Computed values

| Formula | Symmetry | Theory | Result | experiment |
|---|---|---|---|---|
| Ag2Cs3I | #123 | vdW-DF2 | elastic constant C13 5.36 GPa; elastic constant C33 17.82 GPa; elastic constant C44 5.25 GPa; Poisson's ratio (Hill average) 0.253; longitudinal speed of sound in a polycrystal 2.053 km/s; transverse speed of sound in a polycrystal 1.181 km/s | - |
| perovskite-type BCeRh3 | - | DFT-PBEsol | volume 14.6 Å³ per atom | volume 14.56 Å³/atom (diffraction) |
| V8Ga4BC3 | R3m | DFT (LDA) | density of states within about 0.4 eV of the Fermi level 0.532 states/eV per atom | - |
| AgCuGa2SeTe3 | #7 | DFT-r2SCAN | density 5.794 g/cm³; mean distance to the nearest neighbour 2.522 Å; lattice constant a 7.397 Å; lattice constant b 8.584 Å; lattice constant c 8.493 Å; β of the conventional cell 124.8 ° | - |